Compound; Symmetry; System; Functional; Remark; Result; experimental value
tetragonal TiV2Si2; P4/mbm; -; DFT-PBEsol; without LO-TO splitting; ω_max(Γ) 509 cm^-1; -
1T-HfS2; P-3m1; -4.5% uniaxial strain along [11-20]; GW (G0W0@LDA); -; computed E_gap 1.55 eV; unstrained HfS2 (1T octahedral layered, P-3m1): band gap 1.96 eV